montebrasite (LiAl(PO₄)(OH)) was studied in r2SCAN meta-GGA, where its high-frequency dielectric constant equals 2.64.
YGG [Ia3̄d] was studied in B3LYP, where its high-frequency dielectric constant equals 3.66. Experimentally, Y3Ga5O12 (Ia-3d) has an electronic permittivity of 3.72 (garnet).
Ba(IO₃)₂·H₂O [C2/c] was studied in r2SCAN+D4, where its E_form equals -1.15 eV per atom. Experiment gives Ba(IO3)2·H2O (C2/c) a formation enthalpy of -1.155 eV/atom (monoclinic, 298 K).
Within RPBE, rock-salt magnesium sulphide [Fm3̄m] is found to have a high-frequency dielectric constant of 5.31. When it is measured, the electronic permittivity is 5.11 (rock-salt).
Within r2SCAN+D4, Nb₅Ga₃ [I4/mcm] is found to have an E_form of -0.42 eV per atom. Measurements on it find a formation enthalpy of -212 kJ/mol (give or take 0.018, by direct synthesis calorimetry).
Within PBE+D3, B1 titanium monocarbide is found to have an atomic volume of 9.9 Å^3/atom. As measured, it has a volume of 10.13 Å³/atom (diffraction).
Within HSE06 hybrid DFT, 3R-silver indium oxide is found to have an E_form of -1.08 eV per atom.
wurtzite GaN [P63mc] was studied in PET-MAD (a learned potential that was trained on r2SCAN), at its own relaxed structure and not DFT's, where its atomic volume equals 11.4 Å^3/atom. In the lab, it shows a volume of 11.52 Å³/atom (diffraction).
Within DFT-LDA, terbium orthophosphate [I4₁/amd] is found to have an atomic volume of 11.7 Å^3/atom. Measurements on TbPO4 (I41/amd) find a volume of 12.13 Å³/atom (diffraction).
AlB2-type chromium diboride was studied in rVV10, where its unit cell dimension a equals 2.955 Å and its unit-cell edge length c equals 3.066 Å. In experiments on CrB2 (P6/mmm), a = 2.969, c = 3.066 Å (θ, AlB2 type).
Within BLYP, gillespite I (BaFeSi₄O₁₀) is found to have an E_form of -2.72 eV per atom.
Within AM05, zinc cobaltite [Fd3̄m] is found to have a calculated band gap of 0.64 eV. As measured, ZnCo2O4 (Fd-3m) has a band gap of 1.3 eV (film, x-ray photoemission and absorption with optical spectroscopy).
Within r2SCAN+D4, RbY(TeO₃)₂ [Pnma] is found to have an atomic volume of 17.7 Å^3/atom. Experimentally, RbY(TeO3)2 (Pnma) has a volume of 17.90 Å³/atom (298 K, diffraction).
Within PBE+D3, CuCd(SeO₃)₂ [P2₁/c] is found to have a Cu spin moment of 0.60 μ_B.
chalcopyrite manganese germanium phosphide was studied in revTPSS (remark: in its own antiferromagnetic order), where its total magnetic moment per atom equals 0.00 μB/atom.
Ti2Ag [I4/mmm] (on the r2SCAN structure) was studied in RPA (remark: from hcp Ti), where its E_form equals -0.06 eV per atom. Experimentally, Ti2Ag (I4/mmm) has a formation enthalpy of -6.901 kJ/mol (powder, direct synthesis calorimetry).
terbium orthovanadate [I4₁/amd] was studied in PBE+U, where its bulk modulus equals 127 GPa. Measurements on TbVO4 (I41/amd) find a bulk modulus of 122 GPa (zircon, powder, 300 K, high-pressure synchrotron XRD).
Mo [Im-3m] was studied in rVV10, where its total magnetic moment per atom equals 0.00 μB/atom.
lithium trihydrogen selenite [Pc] was studied in MS2, where its atomic volume equals 11.1 Å^3/atom. When Li(H2SeO3)(HSeO3) (Pc) is measured, the volume is 10.77 Å³/atom (diffraction).
Within BEEF-vdW, A15 V₃Ir [Pm3̄n] is found to have a unit cell dimension a of 4.788 Å. In the lab, it shows a = 4.788 Å (experimental value quoted from ICSD 104591).
RhGa₃ [P4₂/mnm] was studied in vdW-DF-cx, where its atomic volume equals 17.3 Å^3/atom. Experiment gives RhGa3 (Cmc21) a volume of 15.56 Å³/atom (diffraction).
EuIG [Ia3̄d] was studied in revPBE+D3, where its Eu spin moment equals 6.13 μ_B and its Fe spin moment equals 3.27 μ_B.
Within DFT (PBEsol), epsilon-FeSi [P213] is found to have a bulk modulus of 239 GPa. When it is measured, the bulk modulus is 160 GPa (B20, powder, neutron diffraction).
BaPd(IO₃)₄ [P1] was studied in revPBE+D3, where its E_form equals -0.64 eV per atom.
Heusler Co₂FeGa was studied in OFR2, where its atomic volume equals 11.2 Å^3/atom. Experimentally, it has a volume of 11.80 Å³/atom (diffraction).
Ba2CoWO6 [Fm-3m] was studied in HSEsol, where its static k value equals 21.6. In the lab, Ba(Co0.5W0.5)O3 (alloy, Fm-3m) shows a static permittivity of 19 (ceramic, microwave frequency).
rhombohedral gallium trifluoride (based on the r2SCAN crystal structure) was studied in G0W0 and the Bethe-Salpeter equation, for the lowest exciton, which may be dark or indirect, where its calculated optical energy gap equals 9.04 eV. Measurements on it find a band gap of 9.6 eV (rhombohedral).
Ca2Ta2O7 [C2] was studied in revPBE+D3, where its atomic volume equals 13.0 Å^3/atom. In experiments on Ca2Ta2O7 (Fd-3m), the volume is 12.67 Å³/atom (diffraction).
potassium tetrathioantimonate [Cmc2₁] was studied in DFT (PBE), where its highest zone-centre mode frequency (LO/TO splitting included) equals 371 cm^-1.
Within B3LYP, AlB2-type yttrium diboride [P6/mmm] is found to have a unit cell dimension a of 3.306 Å and a unit-cell edge length c of 3.884 Å. Experiment gives YB2 (P6/mmm) a = 3.298, c = 3.843 Å (hexagonal).
Within BEEF-vdW, NaBO2 [R-3c] is found to have an atomic volume of 11.4 Å^3/atom. Measurements on it find a volume of 11.08 Å³/atom (diffraction).
Within DFT (PBEsol), Bi7O5F11 [C2] is found to have an E_form of -2.07 eV per atom.